Calculated properties

tetragonal Y5InGa2 (I4/mcm), neutral vacant yttrium site (4-fold site), 32-atom supercell by DFT-PBEsol (remark: doubtful: it relaxed to a cell whose proportions differ from the given one's by over 8%) → density of states within about 0.4 eV of the Fermi level 1.005 states/eV per atom
LiScZrCoCu2Al3 (Pm) by DFT-HSE06 → formation energy -0.27 eV per atom
(11-20) trigonal LaMnSbO6 surface (P312), t_film = 5.1 Å by DFT-PBEsol → surface energy 1.11 J/m²
tetragonal CdHg4Se4Te (I-4m2) by DFT-r2SCAN → volume 30.6 Å³ per atom
hexagonal Ru2B3 (P63/mmc), substitutional gallium on the ruthenium site, 6.25% Ga-doped by DFT-r2SCAN → density of states within about 0.4 eV of the Fermi level 0.232 states/eV per atom
rhombohedral LiSnAs (R-3m) by DFT-PBEsol → elastic constant C33 61.85 GPa, elastic constant C44 36.43 GPa, Poisson's ratio (Hill average) 0.234
rhombohedral Al4C3, substitutional tungsten on the aluminum site (4-fold site), 1/28 substitution by SevenNet-0 (machine-learned potential) → substitution energy 0.74 eV
Sc8Cu8PO15 (P3m1) by DFT-r2SCAN → lattice constant a 6.485 Å, lattice constant c 11.59 Å
tetragonal LiAgGa2S4 (I-4) by optB88-vdW → formation energy -0.91 eV per atom
monoclinic Sc8PdCu2 (C2/m) by DFT (LDA) → density of states within about 0.4 eV of the Fermi level 1.059 states/eV per atom
(001) tetragonal TiCuSb surface (I4/mmm), t_film = 13.4 Å by vdW-DF2 → work function 4.23 eV
CuZnBi (F-43m), Te substituting for Bi, 25% Te by DFT-r2SCAN → lattice constant a 6.215 Å, mean distance from the doped site to its 4 nearest neighbours 2.652 Å, change in volume per atom -0.497 %
orthorhombic WSSe (Pnnm) by r²SCAN+D3(BJ) (remark: doubtful) → mean electron effective mass 0.50 electron masses
tetragonal ScZrRuGa (P4mm) by DFT-r2SCAN → volume 17.8 Å³ per atom
Ta3Mo5 (I4mm), neutral Ta vacancy (next to 8 Mo and 6 Ta), 32-atom cell, Mo-rich by DFT-r2SCAN → formation energy 4.13 eV
orthorhombic ordered Cd0.25Mg0.75Te (Pmm2) by DFT-HSE06 → calculated band gap 2.72 eV [measured: Cd0.25Mg0.75Te (alloy, F-43m): band gap = 2.8 eV (film)]
(010) orthorhombic GaO surface (Immm), t_film = 6.0 Å by HISS → calculated band gap 3.82 eV
KTlI2 (R-3m), Pb substituting for Tl, 1 in 7 by DFT-PBEsol (remark: doubtful: the moment doesn't fit the electron count, so bands are partly filled on this k-mesh) → net spin moment of the cell 0.507 μB, largest spin moment on one atom 0.190 μB
monoclinic Ga4Al2P3As3 (Pm), neutral antisite aluminum on the gallium sublattice (next to 2 As and 2 P), 24-atom supercell by DFT-PBEsol → calculated widest gap near the Fermi level 1.137 eV, calculated gap between filled and empty levels 1.137 eV
hexagonal SnCo3Ge2 (P6/mmm), neutral antisite cobalt on the tin sublattice, 36-atom supercell, elemental reference states by PET-OMat-S (machine-learned potential) → formation energy 2.01 eV
Ga3Al3As2Sb4 (P3m1), Sn substituting for Ga (site 2 of 3), 1 in 12 by DFT-HSE06 → calculated gap between filled and empty levels 0.000 eV
CsCaN3O6 (R3), neutral Xe interstitial, 44-atom cell, from the pure elements by DFT-HSE06 (remark: doubtful: it includes the strain energy of another functional's geometry) → formation energy 2.99 eV
monoclinic Ta2Mo2SSe6I (Cm), pair in the middle configuration by HSE06+D3(BJ) (remark: doubtful: it includes the strain energy of another functional's geometry) → interaction energy of the pair (negative for attraction) 0.070 eV
tetragonal SrHfIr2Al (I-4m2), neutral vacant hafnium site, 25-atom supercell, elemental reference states by r²SCAN+SOC (remark: doubtful: it includes the strain energy of another functional's geometry) → formation energy 3.39 eV